Computed values

[GGA-PBE] CrAs (Pnma), -2.4% biaxial strain in the (100) plane: mean atomic volume = 15.4 Å3/atom [experiment: unstrained CrAs (Pnma): volume = 15.57 Å³/atom (diffraction)]
[PET-MAD-S 1.6 (machine-learned potential)] rhombohedral GaInAsBi (R3m): min. optical phonon freq. at Γ (imag. as negative) = 41.76 cm⁻¹
[PET-MAD-S 1.6 (machine-learned potential)] tetragonal Li₂SnWO₆ (P4/m): mean atomic volume = 11.3 Å3/atom
[LDA] hexagonal ordered Si₀.₅Ge₀.₅ (P-6m2): G_VRH = 61.42 GPa, Young's modulus (Voigt–Reuss–Hill average) = 148.7 GPa, single-crystal elastic constant C11 = 178.8 GPa, single-crystal elastic constant C12 = 46.47 GPa, single-crystal elastic constant C13 = 29.27 GPa